First-principles data

crystal, space group, case, theory, remark, mean atomic volume [Å³ per atom], measured
zirconium silicate, I4̄m2, -, PBEsol, -, 11, ZrSiO4 (I41/amd): volume 10.88 Å³/atom (diffraction)
thallium bismuth telluride, R3m, -, PET-MAD-S 1.6 (machine-learned potential), -, 36, -
Cs₃PS₃, R3m, uniaxial strain ∥ [11̄00]: -1.5%, BLYP, doubtful: it relaxed to a cell whose proportions differ from the given one's by over 8%, 40, -
InGaYP₃, P6₃mc, -, GAM, -, 26, -